Calculated properties

* NiFeO(PO4) (space group C2/c): r2SCAN+U ρ_calc 4.29 g/cm³
* LiNiFeF6 (space group Cm): DFT-PBE ρ_calc 3.81 g/cm³, formation energy ΔEcp relative to the most competing phases 26 meV per atom, cohesive energy (E_coh) 4.21 eV per atom
* cristobalite-type BPO4 (space group I-4): DFT-PBE V/N 11.0 Å^3/atom [measured: volume 10.38 Å³/atom (diffraction)]
* Ca2MnNi3 (space group R-3m, rhombohedral), transition: Curie: PBE force theorem Weiss constant θ from force-theorem Jij 337 K, magnon bandwidth from the magnetic force theorem 51 meV, spin-wave stiffness constant (magnetic force theorem) 267 meV Å²
* Fe4Ni5Ge3 (space group P4/mmm): DFT (r2SCAN) maximum local moment m_max 2.67 μ_B, magnetic polarization J 0.00 T, Fermi-level spin polarization magnitude 0.0 %, FM stabilisation energy against the most favourable competing order -8 meV per magnetic atom
* La2O2(TeO3) (space group P-1, triclinic): DFT-PBE ρ_calc 6.14 g/cm³, formation energy ΔEcp relative to the most competing phases 24 meV per atom, cohesive energy (E_coh) 5.89 eV per atom
* NaSnP (space group P63mc): rev-vdW-DF2 formation energy from the elements -0.34 eV per atom
* CeCu3Al6 (space group P-6m2, hexagonal): DFT-PBE magnetic moment per atom 0.07 μB per atom
* CsBaCrF6 (space group P63mc, hexagonal), gap: own, wavelength: 589, thickness: 500: r2SCAN+U with independent particles and r2SCAN+U's gap ion-clamped dielectric constant within the independent-particle approximation (IPA) 2.61
* VO2 (space group P21/c, monoclinic), transition: Curie: r2SCAN+U fit to orders θCW (fit to energies of magnetic configurations) 181 K, width of the magnon spectrum from mapping the energies of magnetic orders onto a spin model 142 meV, spin-wave stiffness D from energy mapping 189 meV Å² [measured: Curie-Weiss temperature -720 K]
* NaMgAlO3 (space group C2/m, monoclinic): DFT (r2SCAN) computed direct gap Eg^dir 5.65 eV
* RhPt7B (space group I4mm, tetragonal): DFT (r2SCAN) ρ_calc 18.88 g/cm³, cohesive energy (E_coh) 5.75 eV per atom, total density of states (TDOS) at EF 1.12 per eV per atom